## Ba3RhO6 (C2/m)
r2SCAN results
volume per atom: 16.7 A^3/atom

## CoCrF6Tl (Cm)
r2SCAN+U results
volume per atom: 15.4 A^3/atom

## Ba4Cu3O9Sn (Pm-3n)
r2SCAN+U results
volume per atom: 15.0 A^3/atom

## K4CaUSi4O14 (P-4n2)
r2SCAN results
volume per atom: 15.3 A^3/atom

## FeLi6O4 (P4_2/nmc)
r2SCAN+U results
volume per atom: 9.0 A^3/atom

## AgAu8Ga6 (R-3)
r2SCAN results
volume per atom: 18.7 A^3/atom

## K2Li2NpO4 (C2/m)
r2SCAN results
volume per atom: 14.3 A^3/atom

## NaO8Pa2U (F222)
r2SCAN results
volume per atom: 12.8 A^3/atom

## Co3Fe2Ir4 (C2/m)
r2SCAN results
volume per atom: 12.8 A^3/atom

## C9H21Bi (Pc)
r2SCAN+rVV10 results
volume per atom: 8.6 A^3/atom

## Ba3Cd2As4 (C2/m)
r2SCAN+rVV10 results
volume per atom: 29.4 A^3/atom
experimental value: volume = 29.56 Å³/atom (296 K, diffraction)

## Al2ScZr2 (P4/mbm)
r2SCAN results
volume per atom: 20.8 A^3/atom